Calculated properties

Task: estimate the HSE03 result for Ta3VO10 (Amm2) (remark: doubtful: the cell's symmetry or starting geometry may have kept it from a lower structure).
Answer: computed direct gap Eg,dir 3.057 eV

In experiments on GaP (P63mc), the band gap is 2.19 eV (nanostructure, film, 10 K, photoluminescence excitation).
Q: What does GGA-PBE give for 2H-GaP (+3% isotropic strain within the (0001) plane)?
A: The computed direct gap Eg,dir is 0.759 eV.

Task: estimate the GGA-PBEsol result for In1 O3 Sc1 (R3c, #161).
Answer: computed direct gap Eg,dir 2.817 eV

Q: What does rSCAN give for a sheet of Bi2 Sb4 Te9?
A: The computed direct gap Eg,dir is 1.107 eV.

Q: What does GGA-PBEsol give for a sheet of Ge1 I2 La1 Y1?
A: The computed direct gap Eg,dir is 0.376 eV.

Task: estimate the HSE result for Sr2HfZrO6 (Fm-3m).
Answer: computed direct gap Eg,dir 5.117 eV

Task: estimate the RPBE result for F3 Y1 (P3̄m1, #164).
Answer: computed direct gap Eg,dir 7.707 eV

Experimentally, unstrained ZnGeN2 (orthorhombic, Pna21) has a band gap of 3.3 eV (direct).
Q: What does HSE06@PBE give for beta-NaFeO2-type ZnGeN₂ (+2.4% isotropic strain within the (010) plane)?
A: The computed direct gap Eg,dir is 2.646 eV.

Task: estimate the GGA-PBE result for Al2 As1 Sb1 (R3m, #160) (-1.6% isotropic strain within the (0001) plane).
Answer: computed direct gap Eg,dir 0.427 eV

When Pb1 Se1 (rocksalt, Fm-3m) is measured, the smallest direct gap is 0.29 eV (300 K).
Task: estimate the HSE03 result for Pb1 Se1 (Cmcm, #63).
Answer: computed direct gap Eg,dir 1.170 eV

Q: What does optB88-vdW give for InAlO3 (Imma) (-1% biaxial strain in the (010) plane)?
A: The computed direct gap Eg,dir is 1.898 eV.

Q: What does GGA-PBE give for CdZn3SeTe3 (P3m1) (at 3 GPa)?
A: The computed direct gap Eg,dir is 0.267 eV.

Q: What does GGA-PBE give for Ag2 O2 Pb1 (C2/c, #15) (-1.5% isotropic strain within the (001) plane)?
A: The computed direct gap Eg,dir is 1.613 eV.

Task: estimate the HSE result for Hf2 O6 Sn1 (Immm, #71).
Answer: computed direct gap Eg,dir 3.589 eV

Task: estimate the HSE06@PBE result for Mo1 Se1 Te1 (Pm, #6).
Answer: computed direct gap Eg,dir 1.227 eV

Experimentally, PbHfO3 (perovskite, Pbam) has a band gap of 3.4 eV (optical measurement).
Task: estimate the HSE06@PBE result for PbHfO3 (Pnma).
Answer: computed direct gap Eg,dir 3.735 eV

Q: What does optB88-vdW give for Te2 Th1 (Pnma, #62)?
A: The computed direct gap Eg,dir is 0.169 eV.

Q: What does PBE0@PBE give for Al4 As1 Sb3 (I4̄2m, #121) (-2.4% isotropic strain within the (001) plane)?
A: The computed direct gap Eg,dir is 2.288 eV.

As measured, unstrained BaZrO3 (cubic perovskite, Pm-3m) has a smallest direct gap of 4.86 eV (UV-visible transmittance).
Task: estimate the GW (G₀W₀@LDA) result for cubic perovskite BaZrO₃ (+2% isotropic strain within the (110) plane).
Answer: computed direct gap Eg,dir 4.831 eV

Task: estimate the HSEsol result for C54 RuAl₂.
Answer: computed direct gap Eg,dir 1.734 eV

Q: What does HSE06@PBE give for Ca1 K1 O6 Ta1 Zr1 (F4̄3m, #216) (under 6 GPa)?
A: The computed direct gap Eg,dir is 4.673 eV.

As measured, Al1 Ga2 N3 (alloy, P63mc) has a band gap of 4.09 eV (film, photoluminescence peak).
Task: estimate the PBE0@PBE result for Al1 Ga2 N3 (P3m1, #156).
Answer: computed direct gap Eg,dir 4.073 eV

Q: What does HSE give for O6 Si2 Ti1 (C222, #21) (under 12 GPa)?
A: The computed direct gap Eg,dir is 6.243 eV.

As measured, SiC (3C, F-43m) has a smallest direct gap of 6.0 eV (298 K).
Q: What does GW (G₀W₀@PBE) give for moissanite-6H (SiC) (P63mc starting geometry)?
A: The computed direct gap Eg,dir is 4.082 eV.

Measurements on Te1 Zn1 (cubic, F-43m) find a band gap of 2.26 eV (300 K).
Task: estimate the PBE0@PBE result for Te1 Zn1 (P6₃mc, #186).
Answer: computed direct gap Eg,dir 2.962 eV

Task: estimate the r2SCAN+rVV10 result for Bi3 S1 Te2 (P3̄m1, #164) (remark: doubtful: the gap is so narrow that the bands may be crossed or inverted).
Answer: computed direct gap Eg,dir 0.109 eV

Task: estimate the HSE result for Al1 N2 Sc1 (P4/mmm, #123) (-2.4% isotropic strain within the (100) plane).
Answer: computed direct gap Eg,dir 1.591 eV

In experiments on unstrained Mg3P2 (Ia-3), the band gap is 1.6 eV (approximate value).
Q: What does HSE06@PBE give for Mg3P2 (Pn-3m) (-0.75% biaxial strain in the (111) plane)?
A: The computed direct gap Eg,dir is 1.871 eV.

Q: What does HSE06@PBE give for GaAlN2 (Pm) (+2.4% biaxial strain in the (010) plane, other dimensions held)?
A: The computed direct gap Eg,dir is 3.778 eV.

Task: estimate the HSE result for Ge3 Ru4 Si1 (R3, #146).
Answer: computed direct gap Eg,dir 0.787 eV

Q: What does WC give for Al1 O3 Y1 (R3̄c, #167)?
A: The computed direct gap Eg,dir is 5.104 eV.

Task: estimate the HSEsol result for PbMgFeH6 (F-43m) (at 8 GPa).
Answer: computed direct gap Eg,dir 2.205 eV